Formula; Space group; Case; Method; Remark; Result; experiment
Ba2RuBiO6; Fm-3m; -; MACE-MPA-0 (machine-learned potential); not the ground state; formation energy -1.95 eV per atom; -
Co2AlInO8; P-1; -; r2SCAN; -; volume 9.7 Å³ per atom; -
PdRu6Sn4; P3m1; at 9 GPa; PBEsol; -; volume 15.8 Å³ per atom; -
C2H4N2S2; P21/c; at 4 GPa; DD-r2SCANH; -; theoretical smallest direct gap 3.875 eV; -
D0a MoNi₃; -; -; PBEsol; -; formation energy -0.12 eV per atom; -
Sc-Hf-Ag compound Sc₃HfAg₄; I4/mmm; I4/mmm configuration, 50% heteroatomic pairs; r2SCAN; -; "density 7.791 g/cm³; mean distance to the nearest neighbour 2.938 Å; lattice constant a 4.840 Å; lattice constant c 27.11 Å"; -
aluminum telluride; I4₁md; -; HSE06; -; "theoretical smallest direct gap 2.615 eV; median energy of the optical transitions 5.280 eV"; Al2Te3 (hexagonal, P63mc): band gap 2.3 eV
lead iron chloride PbFe₂Cl₆; P-31m; with the lattice vectors of PbMn₂Cl₆; r2SCAN; -; "mean distance to the nearest neighbour 2.546 Å; mean distance from the Fe site to its 6 nearest neighbours 2.495 Å"; -
bcc tin; Im-3m; at 1.5 gigapascals; SCAN; -; theoretical band gap 0.00 eV; Sn (α, Fd-3m) at ambient pressure: band gap 0.0 eV (0 K)
rock-salt CdTe; Fm-3m; +1.5% biaxial strain in the (111) plane; LAK; -; volume 30.8 Å³ per atom; unstrained CdTe (F-43m): volume 34.01 Å³/atom (diffraction)
Cd₆SSe₂Te₃; Pm; -; PBEsol; -; mean electron effective mass 0.05 electron masses; -
C₆H₉N₅Pd; P-1; at 2 gigapascals; r2SCAN+D3(BJ); -; "longest distance from H to its first shell of neighbours 1.091 Å; change in volume -8.622 %"; -
ytterbium orthovanadate; I4₁/amd; -; mBJ; doubtful; hole mass (harmonic mean over directions) 5.334 m_e; -
strontium lead molybdenum oxide SrPbMo₂O₈; I-4; uniaxial [001] strain of -0.8%; HSE06; -; theoretical band gap 4.35 eV; -
sodium lithium zinc oxide NaLiZnO₂; P3m1; uniaxial [0001] strain of -2.4%; r2SCAN; -; "hole mass (harmonic mean over directions) 1.241 m_e; energy relative to the unstrained cell 2.114 meV/atom; uniaxial stress, positive in tension -2.461 GPa"; -
CdSe; Fm-3m; -0.75% uniaxial strain along [001]; PBEsol; -; theoretical band gap 0.00 eV; unstrained CdSe (P63mc): band gap 1.7 eV (300 K)